Mn₅SeTe₄ [No. 119], magnetic moments reversed on every other (100) plane; r2SCAN; highest spin moment of any atom 4.464 μB; ΔE vs. FM start -103.8 meV per Mn atom
calcium nitride (CaN₆) [No. 11]; PBEsol; mean distance between the calcium site and the 9 closest atoms 2.664 Å
Ca₄MgTe₄S [No. 71]; PBEsol (remark: doubtful); electron effective mass m* 0.38 mₑ
Nb₂S₂SeTe [No. 6]; HSE06; theoretical band gap E_g 0.00 eV
erbium nickel arsenide (ErNiAs) [No. 216]; PBEsol; magnetization M 0.97 μB/atom
intermetallic RuCuPtAl [No. 216]; LDA (remark: doubtful); magnetization M 0.00 μB/atom
cesium tin bismuth bromide (CsSnBiBr₆) [No. 162]; SCAN (remark: doubtful: it includes the strain energy of another functional's geometry); relative energy vs. P312 ordering 63.17 meV per atom
C₂H₈IN [No. 12], under an applied pressure of 1.5 GPa; HSE06+D3(BJ) (remark: doubtful); hole conductivity effective mass (directional harmonic mean) 1.500 mₑ
YSb [Pm-3m], on the lattice of LaSb; HSEsol; DOS within ~0.2 eV of E_F 0.458 states/eV per atom
barium molybdenum tungsten oxide (Ba₂MoWO₈) [No. 82]; r2SCAN (remark: doubtful); hole conductivity effective mass (directional harmonic mean) 3.143 mₑ
intermetallic SrLiBi [No. 187]; PET-MAD-S 1.6 (machine-learned potential); modulus of rigidity (Hill average) 19.93 GPa; polycrystalline Young's modulus (Hill) 48.55 GPa; second-order elastic constant C11 65.39 GPa; second-order elastic constant C12 13.57 GPa; second-order elastic constant C13 10.66 GPa; second-order elastic constant C33 58.48 GPa
2H delafossite YCuO₂, (0001)-plane biaxial strain: -4.5%, cell clamped out of plane; PBEsol; electron effective mass m* 0.75 mₑ
ZrTaMo2S8 [Pmm2], +1% biaxial strain in the (010) plane; rev-vdW-DF2; volume per atom 19.4 Å³/atom
In₄Al₃P₆Sb [No. 160], keeping the In₄Al₃As₆Sb lattice; HSE06; theoretical band gap E_g 0.69 eV
AgH₄WNSe₄ [No. 82]; r2SCAN+D3(BJ); ΔH_f -0.35 eV per atom
TlSe-type InGaTe₂ [No. 140], +2% [100] uniaxial strain; r2SCAN; c-axis length 6.767 Å; mass density 5.849 g cm⁻³; ⟨d_NN⟩ 2.836 Å; shortest Te nearest-neighbour distance 2.653 Å; maximum distance from Te to its first-shell neighbors 2.653 Å; ⟨ε_⊥⟩ -0.491 %
lanthanum yttrium scandium oxide (LaY₅Sc₂O₁₂) [No. 1], under an applied pressure of 3 GPa; HSE06; theoretical band gap E_g 6.08 eV
potassium calcium mercury antimonide (KCaHgSb) [No. 215]; r2SCAN; ΔH_f -0.76 eV per atom
indium telluride (In₇Te₁₀) [No. 155], under an applied pressure of 6 GPa; GW (G₀W₀@r2SCAN); theoretical band gap E_g 1.53 eV
HfVCoSi2 [I-4m2], on the lattice of HfZrCoSi2; PBEsol; ⟨d_NN⟩ 2.496 Å; mean distance between the vanadium site and the 8 closest atoms 2.914 Å
ThPb [Pm-3m]; r2SCAN; ΔH_f -0.29 eV per atom
Y2Co2CAl2 [C2/m]; PET-OMat-S (machine-learned potential); bulk elastic modulus 96 GPa
intermetallic Y₅LiIn₄ [No. 123]; rMS-RPBEl; DOS within ~0.2 eV of E_F 0.705 states/eV per atom
intermetallic TiRuAl₂ [No. 216], (111)-plane biaxial strain: +2.25%, cell clamped out of plane; MVS; electron effective mass m* 0.46 mₑ
Cu₂CdGeSe₂Te₂ [No. 5], (010)-plane biaxial strain: -2.4%, cell clamped out of plane; HSE06; theoretical band gap E_g 0.94 eV
C10H2Cl2O2S2 [P21/c], at 2 GPa; r2SCAN+D3(BJ); theoretical band gap E_g 0.63 eV
indium gallium aluminum nitride (InGa₃Al₂N₆) [No. 21]; PET-OMAD-S (machine-learned potential) (remark: without LO-TO splitting); top zone-centre optical mode 702 cm-1
palladium platinum cadmium oxide (Pd₂PtCd₂O₈) [No. 12]; MACE-MPA-0 (machine-learned potential); ΔH_f -0.78 eV per atom
V₂Re₂S₃Te₅ [No. 156]; rVV10; mass density 7.240 g cm⁻³; ⟨d_NN⟩ 2.602 Å; a-axis lattice constant 3.488 Å; c-axis length 26.31 Å; mean distance between the vanadium site and the 6 closest atoms 2.639 Å
C₂H₆IN [No. 61]; optB88-vdW; electron effective mass m* 2.42 mₑ
α-B₂O₃, -3% [0001] uniaxial strain; MACE-MPA-0 (machine-learned potential); volume per atom 9.9 Å³/atom; vs measured: unstrained B2O3 (P3121): volume 9.05 Å³/atom (diffraction)
intermetallic Ag₂Cu₅ [No. 139]; mBEEF; DOS within ~0.2 eV of E_F 0.283 states/eV per atom